First-principles data

DFT (PBE) gives CoNi$_{4}$Si$_{10}$ [Immm] an energy of formation of -0.39 eV per atom.
DFT (PBEsol) predicts that ScCdSn [P$\bar{6}$2m] has an energy of formation of -0.36 eV per atom.
DFT (PBE) predicts that TaAsP [C2/m] (remark: doubtful: it includes the strain energy of another functional's geometry) has an energy of formation of -0.58 eV per atom.
MACE-MPA-0 (machine-learned potential) gives Pb₄TeSSe₂ [I4/mmm] an energy of formation of -0.51 eV per atom.
DFT (PBEsol) predicts that Ge$_{3}$C [R3m] (remark: doubtful: it includes the strain energy of another functional's geometry) has an energy of formation of 0.57 eV per atom.
r2SCAN meta-GGA gives Cu$_{3}$Ni$_{3}$SeS$_{5}$ [P3m1] an energy of formation of -0.26 eV per atom.
MACE-MPA-0 (machine-learned potential) predicts that TaNb4VN6 [P-6] has an energy of formation of -0.92 eV per atom.
SevenNet-l3i5 (machine-learned potential) predicts that PtGe2 [Pnnm] has an energy of formation of -0.35 eV per atom.
DFT (PBE) predicts that Be$_{2}$Zn$_{2}$Se$_{3}$Te [Pmm2] has an energy of formation of -0.62 eV per atom.
r2SCAN meta-GGA predicts that BaSrZr$_{2}$O$_{6}$ [Cmcm] has an energy of formation of -3.64 eV per atom.
PET-OMAD-S (machine-learned potential) predicts that β-molybdenum digermanide [I4/mmm] has an energy of formation of -0.24 eV per atom.
LAK predicts that a two-dimensional (2D) nanosheet of In$_{5}$GaTe$_{2}$Se$_{4}$ (remark: doubtful: it includes the strain energy of another functional's geometry) has an energy of formation of -0.59 eV per atom.
MACE-MPA-0 (machine-learned potential) gives HfSeTe [P3m1] (remark: doubtful: it includes the strain energy of another functional's geometry) an energy of formation of -1.08 eV per atom.
PET-OMat-S (machine-learned potential) predicts that BaSrSi4 [I-4m2] has an energy of formation of -0.34 eV per atom.
DFT (PBE) gives a two-dimensional (2D) nanosheet of Zr$_{4}$Te$_{3}$SSe$_{4}$ an energy of formation of -1.20 eV per atom.
DFT (PBEsol) gives LiGaGe [P6$_{3}$mc] an energy of formation of -0.28 eV per atom.
SCAN gives Ge5Si3C2 [Cm] (remark: doubtful: it includes the strain energy of another functional's geometry) an energy of formation of 0.35 eV per atom.
WC gives TiAg [P4/nmm] (remark: doubtful: it includes the strain energy of another functional's geometry) an energy of formation of -0.07 eV per atom. As measured, it has a formation enthalpy of -3.199 kJ/mol (powder, direct synthesis calorimetry).
PET-OMat-S (machine-learned potential) predicts that Pt$_{6}$Si$_{3}$Ge [C2/m] has an energy of formation of -0.61 eV per atom.
r2SCAN meta-GGA predicts that RhCo$_{2}$Ni [Pmm2] (remark: doubtful: it includes the strain energy of another functional's geometry) has an energy of formation of 0.01 eV per atom.
DFT (PBEsol) predicts that NaLiTa$_{2}$O$_{6}$ [R3] (remark: doubtful: it includes the strain energy of another functional's geometry) has an energy of formation of -2.66 eV per atom.
DFT (PBE) gives B20 nickel monosilicide [P2$_{1}$3] (remark: doubtful: it includes the strain energy of another functional's geometry) an energy of formation of -0.38 eV per atom. As measured, NiSi (Pnma) has a formation enthalpy of -86.1 kJ/mol (298 K).
PET-MAD-S 1.6 (machine-learned potential) gives Hf$_{2}$Zr$_{2}$C$_{3}$N [R$\bar{3}$m] an energy of formation of -1.35 eV per atom.
r2SCAN meta-GGA gives high quartz (silica) an energy of formation of -3.05 eV per atom. In experiments on SiO2 (α), the formation enthalpy is -910.7 kJ/mol (single crystal, 298.15 K, calorimetry).